antifluorite Rb2Te (Fm-3m): theory against experiment

Lattice constant a
- calculated, DFT-r2SCAN: 8.558 Å
- calculated, DFT-PBEsol: 8.438 Å
- calculated, DFT-PBE: 8.605 Å
- expt.: 8.49 Å (powder)